{"formula": "beryllium cadmium selenide (BeCdSe2)", "sg": "Cm", "case": "at 1 GPa", "xc": "HSE06 hybrid DFT", "computed minimum direct band gap [eV]": 2.513}
{"formula": "V-Ni compound VNi", "sg": "P2/m", "xc": "vdW-DF3-opt1", "remark": "doubtful: the cells may differ in a second way, such as a distortion that only some of them made, so their differences needn't come from the stated change", "average DOS within approximately ±0.4 eV of the Fermi level [states/eV per atom]": 1.047}
{"formula": "zinc-blende BP", "sg": "F-43m", "case": "+1% uniaxial strain along [110]", "xc": "GFN1-xTB (tight binding)", "atomic volume [A^3/atom]": 12.0, "experiment": "unstrained BP (F-43m): volume 11.77 Å³/atom (diffraction)"}
{"formula": "titanium germanide (Ti3Ge)", "sg": "Cmcm", "xc": "GGA-PBEsol", "ΔHf [eV/atom]": -0.49}
{"formula": "AcCuOTe", "sg": "P4/nmm", "case": "+2% biaxial strain in the (001) plane, other dimensions held", "xc": "GGA-PBEsol", "computed Eg [eV]": 1.02}
{"formula": "ordered Mg0.6Zn0.4O", "sg": "I4/mmm", "case": "sheared by +3.6% between the [001] and [100] axes", "xc": "r2SCAN meta-GGA", "⟨dNN⟩ [angstrom]": 2.099, "minimum distance from O to its nearest neighbors [angstrom]": 2.081, "longest O–neighbour distance in the first coordination sphere [angstrom]": 2.156}
{"formula": "barium strontium bismuth oxide (Ba2Sr2Bi2O)", "sg": "I4/mmm", "xc": "r2SCAN meta-GGA", "electron effective mass [m_0]": 0.25}
{"formula": "beryllium mercury telluride (Be3HgTe4)", "sg": "P-43m", "case": "under biaxial strain of +3% in the (110) plane, other dimensions fixed", "xc": "DFT-LDA", "computed minimum direct band gap [eV]": 0.870}
{"formula": "RuPdNi2", "sg": "P4/mmm", "xc": "GGA-PBEsol", "lowest zone-center optical phonon frequency (negative if imaginary) [cm-1]": 155.2}
{"formula": "NaTaO3", "sg": "Cmmm", "xc": "HSE03", "computed Eg [eV]": 3.53, "experiment": "NaTaO3 (perovskite): band gap 4.0 eV (undoped photocatalyst)"}
{"formula": "Ga3 N2 Sb1", "sg": "Cmc21", "xc": "HSE06 hybrid DFT", "computed Eg [eV]": 1.33}
{"formula": "beryllium zinc telluride (BeZn2Te3)", "sg": "P3m1", "xc": "GGA-PBEsol", "ΔHf [eV/atom]": -0.35}
{"formula": "Kr", "sg": "P63/mmc", "case": "at 3 GPa", "xc": "vdW-DF3-opt1", "atomic volume [A^3/atom]": 32.5}
{"formula": "Ca1 O8 Te1 Zr2", "sg": "Cmmm", "xc": "SevenNet-l3i5+D3(BJ) (machine-learned potential)", "lowest zone-center optical phonon frequency (negative if imaginary) [cm-1]": 91.75}
{"formula": "Br1 Cl1 F2 K1 Ti1", "sg": "I4/mmm", "xc": "GGA-PBEsol", "ΔHf [eV/atom]": -2.47}
{"formula": "silver uranium oxide (Ag2UO4)", "sg": "I4/mmm", "xc": "HISS+SOC", "electron effective mass [m_0]": 0.59}
{"formula": "ordered Mg0.25Zn0.75Se0.5Te0.5", "sg": "P3m1", "xc": "HSE06 hybrid DFT", "ΔHf [eV/atom]": -0.80}
{"formula": "WHf3O8", "sg": "P-6m2", "xc": "r2SCAN+rVV10", "lowest zone-center optical phonon frequency (negative if imaginary) [cm-1]": 16.02}
{"formula": "ZrAu4Zn3", "sg": "P4/mmm", "xc": "PET-OMAD-S (machine-learned potential)", "lowest zone-center optical phonon frequency (negative if imaginary) [cm-1]": 28.29}
{"formula": "S1 Se1 Ti1", "sg": "Pnma", "case": "at the lattice parameters of ZrSSe", "xc": "DFT-LDA", "computed minimum direct band gap [eV]": 0.574}
{"formula": "antiperovskite Ca3SnO", "case": "+0.75% (110) biaxial strain", "xc": "r2SCAN meta-GGA", "lowest zone-center optical phonon frequency (negative if imaginary) [cm-1]": 96.75}
{"formula": "SrZnSb", "sg": "C2/m", "xc": "WC", "remark": "doubtful: it includes the strain energy of another functional's geometry", "ΔHf [eV/atom]": -0.65}
{"formula": "yttrium scandium oxide (YScO2)", "sg": "R-3m", "case": "at 12 GPa", "xc": "SevenNet-0 (machine-learned potential)", "atomic volume [A^3/atom]": 15.3}
{"formula": "Al3AsSb2", "sg": "Imm2", "case": "at 4.5 GPa", "xc": "LAK", "computed Eg [eV]": 1.46}
{"formula": "Ta5Zr", "sg": "Cmmm", "case": "on the lattice of Ta5Nb", "xc": "r2SCAN meta-GGA", "average DOS within approximately ±0.2 eV of the Fermi level [states/eV per atom]": 1.397}
{"formula": "K-Na-Sr-Sn compound KNaSrSn", "sg": "F-43m", "xc": "GGA-PBEsol", "remark": "without LO-TO splitting", "ω_max(Γ) [cm-1]": 143}
{"formula": "tungsten digermanide", "sg": "I4/mmm", "case": "uniaxial [110] strain of +0.5%", "xc": "PET-MAD-S 1.6 (machine-learned potential)", "lowest zone-center optical phonon frequency (negative if imaginary) [cm-1]": 162.8}
{"formula": "As4 B3 Ga3 Sb2", "sg": "P3m1", "case": "at the lattice parameters of Al3B3As4Sb2", "xc": "r2SCAN meta-GGA", "computed Eg [eV]": 0.00}
{"formula": "As4 Cd1 Ga4 Te1", "sg": "R3m", "xc": "GGA-PBEsol", "atomic volume [A^3/atom]": 24.6}
{"formula": "Ca-Ti-Pt-Sn compound CaTiPt2Sn", "sg": "I-4m2", "xc": "OFR2", "ΔHf [eV/atom]": -0.82}
{"formula": "LaNi2Ga2", "sg": "I4/mmm", "case": "on the lattice of LaAg2Ga2", "xc": "PET-OMat-S (machine-learned potential)", "lowest zone-center optical phonon frequency (negative if imaginary) [cm-1]": -41.13}
{"formula": "yttrium nickel boride (YNiB2)", "sg": "Amm2", "case": "at 6 GPa", "xc": "GGA-PBEsol", "remark": "without LO-TO splitting", "ω_max(Γ) [cm-1]": 1040}